Q: What does HSE06+D3(BJ) give for SOBr2 (P21/m, monoclinic) (remark: doubtful)?
A: The hole eff. mass (directional harmonic avg.) is 3.704 m_0.

Task: estimate the PBEsol result for ZrGa2 (P6/mmm, hexagonal) (+1.5% shear, axes [0001] and [11-20]).
Answer: density of states N(E) averaged over approximately EF ± 0.2 eV 0.186 states/eV per atom, ΔE vs. the undeformed cell 1.078 meV atom⁻¹ and tangential stress 1.331 GPa

Q: What does r²SCAN give for Cs2AgIrCl6 (P-3m1, trigonal)?
A: The cell volume per atom is 29.9 A^3/atom.

Q: What does HSE06 give for MgZnSeTe (R3m) (+1.6% biaxial strain in the (0001) plane)?
A: The calculated Eg is 2.47 eV.

Q: What does AM05 give for LaRhSi2 (R-3m, rhombohedral)?
A: The cell volume per atom is 18.9 A^3/atom.

Task: estimate the PET-MAD-S 1.6 (machine-learned potential) result for ordered Mg0.5Cd0.5S0.5Se0.5 (P4/mmm, tetragonal).
Answer: elastic stiffness coefficient c44 37.52 GPa, Voigt-Reuss-Hill Poisson ratio ν_VRH 0.273, longitudinal wave velocity of the polycrystalline aggregate 4.971 km s⁻¹, S-wave velocity of the polycrystalline material 2.778 km s⁻¹ and θD from the mean sound velocity 335.9 K

Task: estimate the PBEsol result for Hg3WN4 (I-42m).
Answer: cell volume per atom 15.7 A^3/atom

Q: What does HSE06+BSE give for SrClBr (R-3m) (+1% biaxial strain in the (11-20) plane)?
A: The n at 589 nm including e–h interaction is 1.910.

Q: What does HSEsol give for Ti2ZrVGe2 (P-4m2) (-0.5% biaxial strain in the (001) plane)?
A: The calculated Eg is 0.00 eV.

Q: What does r²SCAN give for ordered Ga0.5Al0.5N (P4/nmm, tetragonal) (under biaxial strain of +1.6% in the (001) plane)?
A: The unit-cell parameter a is 2.968 Å, the cell parameter along the c axis is 8.174 Å, the density is 5.754 g/cm3, the mean nearest-neighbor separation is 2.008 Å, the minimum first-shell distance around N is 1.975 Å and the longest N bond length in the first coordination shell is 2.117 Å.

Task: estimate the HSE06 result for Nb2Tl (I4/mmm, tetragonal).
Answer: lowest zone-centre optic mode frequency (negative when imaginary) 124.5 1/cm

Task: estimate the PBEsol result for CsLaIn2I6 (R3, rhombohedral) (+1.6% biaxial strain in (0001), no Poisson relaxation) (remark: without LO-TO splitting).
Answer: top zone-centre optical mode 127 1/cm

Q: What does MACE-MPA-0 (machine-learned potential) give for NbNiSi (P-62m, hexagonal)?
A: The cell volume per atom is 13.6 A^3/atom.

Q: What does PET-OMat-S (machine-learned potential) give for ordered AgI0.25Cl0.25Br0.5 (I-4, tetragonal)?
A: The G_VRH is 4.68 GPa, the VRH Young's modulus is 13.29 GPa, the elastic stiffness coefficient c11 is 31.12 GPa, the elastic stiffness coefficient c12 is 26.37 GPa, the elastic stiffness coefficient c13 is 26.26 GPa and the elastic stiffness coefficient c33 is 30.27 GPa.

Task: estimate the MS-PBEl result for YScV2O8 (I-4, tetragonal) (under biaxial strain of -1.5% in the (001) plane).
Answer: cell volume per atom 11.3 A^3/atom

Q: What does MACE-MPA-0 (machine-learned potential) give for CaTe3 (Aea2, orthorhombic) (remark: without LO-TO splitting)?
A: The top zone-centre optical mode is 160 1/cm.

Task: estimate the PET-MAD-S 1.6 (machine-learned potential) result for NaGaIn2Br6 (R-3, rhombohedral).
Answer: elastic stiffness coefficient c44 6.97 GPa, Voigt-Reuss-Hill Poisson ratio ν_VRH 0.344, longitudinal wave velocity of the polycrystalline aggregate 2.313 km s⁻¹, S-wave velocity of the polycrystalline material 1.127 km s⁻¹ and θD from the mean sound velocity 120.2 K

Q: What does r²SCAN give for ordered Ba0.5Sr0.5Zn (P4/mmm, tetragonal)?
A: The unit-cell parameter a is 3.985 Å, the cell parameter along the c axis is 7.960 Å, the density is 4.672 g/cm3 and the mean nearest-neighbor separation is 3.409 Å.

Task: estimate the RPA@r2SCAN result for WTiS2Se2 (P-6m2, hexagonal).
Answer: formation energy from the elements -0.97 eV per atom

Task: estimate the OFR2 result for YZr3N4 (Pm-3m).
Answer: cell volume per atom 12.4 A^3/atom

Task: estimate the PBEsol result for ordered Mg0.25Zn0.75Se (P-43m, cubic).
Answer: calculated Eg 1.47 eV

Q: What does HSE06 give for Ga (gallium) (R-3m, rhombohedral) (under 2 GPa pressure)?
A: The lowest zone-centre optic mode frequency (negative when imaginary) is 34.19 1/cm.

Q: What does DD-RSH-CAM give for Rb2CaZnF6 (Fm-3m, cubic)?
A: The calculated Eg is 12.11 eV.

Task: estimate the PET-OMAD-S (machine-learned potential) result for CdBe2S3 (I-4m2, tetragonal).
Answer: bulk modulus K 79 GPa

Q: What does LDA (VWN) give for OsCuAl (P4/nmm, tetragonal)?
A: The calculated Eg is 0.00 eV.

Q: What does vdW-DF3-opt2 give for Pb2TeBr2 (R-3m, rhombohedral) (with the lattice vectors of Pb2TeI2) (remark: without LO-TO splitting)?
A: The top zone-centre optical mode is 118 1/cm.

Task: estimate the r2SCAN+SOC result for PtCu (P4/nmm, tetragonal) (with the lattice vectors of PtAu).
Answer: calculated Eg 0.00 eV

Task: estimate the HISS+SOC result for BaNb2O6 (barium metaniobate) (C2/m, monoclinic) (-2.4% uniaxial deformation along [001], cell otherwise fixed).
Answer: lowest zone-centre optic mode frequency (negative when imaginary) 86.41 1/cm

Q: What does r²SCAN give for Ti2RhPtGa2 (P-6m2)?
A: The unit-cell parameter a is 4.388 Å, the cell parameter along the c axis is 5.336 Å, the density is 9.949 g/cm3, the mean nearest-neighbor separation is 2.555 Å, the minimum first-shell distance around Ti is 2.599 Å and the longest Ti bond length in the first coordination shell is 2.879 Å.

Q: What does WC give for LaRhF6 (R-3, rhombohedral)?
A: The formation energy from the elements is -2.74 eV per atom.

Q: What does r2SCAN+SOC give for SrO (Pm-3m)?
A: The cell volume per atom is 14.9 A^3/atom.
In the lab, SrO (Fm-3m) shows a volume of 17.01 Å³/atom (diffraction).

Task: estimate the HSE06 result for Sc3Zr (I4/mmm, tetragonal).
Answer: calculated Eg 0.00 eV